When Zr2TaC3 in I4/mmm is calculated with linear response in r²SCAN, the electron-phonon coupling parameter λel-ph is 0.52. We ran linear response in PBEsol on LaMgCu in P-62m and found that its electron-phonon coupling parameter λel-ph is 0.76. When Zr5O2N in C2/c is calculated with linear response in r²SCAN, the electron-phonon coupling parameter λel-ph is 0.468. When ordered Sc2Mg0.5Zn2.5 in P4/mmm (spin-orbit: if heavy) is calculated with linear response in r²SCAN, the electron-phonon coupling parameter λel-ph is 0.32. When Zr8C4O3 in C2/m is calculated with linear response in r²SCAN, the electron-phonon coupling parameter λel-ph is 0.54. When Sc4RhAl3 in Im-3m (spin-orbit: if heavy) is calculated with linear response in r²SCAN, the electron-phonon coupling parameter λel-ph is 0.12. When PrSi in Pnma is calculated with linear response in PBEsol, the electron-phonon coupling parameter λel-ph is 0.39. We ran linear response in PBEsol on antiperovskite La3InO and found that its electron-phonon coupling parameter λel-ph is 0.31. When CaTi3N4 in R-3m is calculated with linear response in r²SCAN, the electron-phonon coupling parameter λel-ph is 0.59. We ran linear response in r²SCAN on Ca3MgAl8 in R3m and found that its electron-phonon coupling parameter λel-ph is 0.43. When Zr2Si in I4/mcm is calculated with linear response in r²SCAN, the electron-phonon coupling parameter λel-ph is 0.22. We ran linear response in r²SCAN on Sc5Rh15B in P4/mmm and found that its electron-phonon coupling parameter λel-ph is 0.48. When LaRuSi3 in I4mm is calculated with linear response in PBEsol, the electron-phonon coupling parameter λel-ph is 0.41. We ran linear response in r²SCAN on Sc5Si3 in P63/mcm and found that its electron-phonon coupling parameter λel-ph is 0.28. When Ti4CN in P21/c is calculated with linear response in r²SCAN, the electron-phonon coupling parameter λel-ph is 0.35. We ran linear response in PBEsol on Ti4CN3 in R-3m and found that its electron-phonon coupling parameter λel-ph is 0.54. When NbB2 (P6/mmm) is measured, the electron–phonon coupling constant is 0.36 (polycrystal, by McMillan's formula, McMillan formula from calorimetric Tc and Debye temperature). When AlB2-type NbB2 is calculated with linear response in PBEsol, the electron-phonon coupling parameter λel-ph is 0.69. When BaPdIn6 in P4/mmm is calculated with linear response in r²SCAN, the electron-phonon coupling parameter λel-ph is 0.38. We ran linear response in r²SCAN on La7Rh5 in C2/m and found that its electron-phonon coupling parameter λel-ph is 0.57. We ran linear response in r²SCAN on Sc2Mg3Ni2 in Cmmm and found that its electron-phonon coupling parameter λel-ph is 0.32. We ran linear response in r²SCAN on Y2CdGe2 in P4/mbm and found that its electron-phonon coupling parameter λel-ph is 0.26. When Y8InS4 in I4/m is calculated with linear response in r²SCAN, the electron-phonon coupling parameter λel-ph is 0.19. When MgRhIn4 in I4/mcm is calculated with linear response in r²SCAN, the electron-phonon coupling parameter λel-ph is 0.63. We ran linear response in r²SCAN on Y4AsTe3 in Cmmm and found that its electron-phonon coupling parameter λel-ph is 0.35.